Task: estimate the non-SCC DFTB (tight binding) result for SiO2 (Cc) (at 2 GPa).
Answer: volume 13.0 Å³/atom
In the lab, SiO2 (Cc) at ambient pressure shows a volume of 14.74 Å³/atom (diffraction).